Volume, by material and method

GaMo4Se8 (Imm2). Calculations give 20.72 Å³/atom with r2SCAN and 20.95 Å³/atom with PBE. In the lab it is 20.20 Å³/atom (45 K, diffraction) and 20.20 Å³/atom (2 K, diffraction).

C6H16Br4Cu2N2 (P21/c). Calculations give 10.82 Å³/atom with r2SCAN+rVV10. Experiment gives 11.35 Å³/atom (293 K, diffraction).

C2H14F4N2O2V (P-1). Calculations give 7.74 Å³/atom with r2SCAN+U+rVV10. Measurements give 8.27 Å³/atom (125 K, diffraction).

KFeC6O6N3·4H2O (P2/c). Calculations give 10.09 Å³/atom with r2SCAN+rVV10 and 10.21 Å³/atom with r2SCAN+U+rVV10. In the lab it is 10.66 Å³/atom (110 K, diffraction).

CsUO3Cl (P21/m). Calculations give 23.14 Å³/atom with r2SCAN, 24.24 Å³/atom with PBE and 22.37 Å³/atom with PBEsol. Experiment gives 22.59 Å³/atom (296 K, diffraction).

CaCO3·H2O (P31). Calculations give 9.78 Å³/atom with r2SCAN+rVV10. In the lab it is 10.14 Å³/atom (diffraction).

C6H4BrNO3 (P21/c). Calculations give 11.7 Å³/atom with rVV10, 11.55 Å³/atom with r2SCAN+rVV10 and 11.79 Å³/atom with r2SCAN+D3(BJ). Experiment gives 12.58 Å³/atom (293 K, diffraction).

Sc(NH3)Cl3 (P-1). Calculations give 17.46 Å³/atom with r2SCAN and 16.55 Å³/atom with r2SCAN+rVV10. Measurements give 17.13 Å³/atom (diffraction).

Ca2SnO4 (Pbam). Calculations give 12.6 Å³/atom with LDA, 13 Å³/atom with PBE0 and 12.93 Å³/atom with PBEsol. Measurements give 13.02 Å³/atom (diffraction).

C4H6N4O4 (P-1). Calculations give 8.54 Å³/atom with r2SCAN+rVV10. In the lab it is 9.98 Å³/atom (293 K, diffraction) and 8.92 Å³/atom (120 K, diffraction).

brownmillerite Ca2MnAlO5. Calculations give 12.34 Å³/atom with PBE+U, 11.91 Å³/atom with r2SCAN and 12.19 Å³/atom with PBE. Measurements give 11.87 Å³/atom (diffraction).

monoclinic SiP2O7. Calculations give 10.67 Å³/atom with r2SCAN+rVV10 and 10.88 Å³/atom with r2SCAN. Measurements give 11.01 Å³/atom (diffraction) and 10.88 Å³/atom (diffraction).

C12H4Cl4S4 (P21/c). Calculations give 14.81 Å³/atom with r2SCAN+D3(BJ)-ATM, 14.44 Å³/atom with r2SCAN+rVV10 and 14.52 Å³/atom with PET-OMat-S+D3(BJ) (machine-learned potential). In the lab it is 14.94 Å³/atom (123 K, diffraction).

CrO2F2 (P21/c). Calculations give 12.22 Å³/atom with r2SCAN+rVV10. In the lab it is 12.49 Å³/atom (153 K, diffraction).

Pt (Fm-3m). Calculations give 15.62 Å³/atom with PBE, 15.24 Å³/atom with PBE0 and 14.72 Å³/atom with LDA. Measurements give 15.09 Å³/atom (diffraction).

SnH3CPO3 (P21/c). Calculations give 12.29 Å³/atom with r2SCAN+rVV10. In the lab it is 12.76 Å³/atom (293 K, diffraction).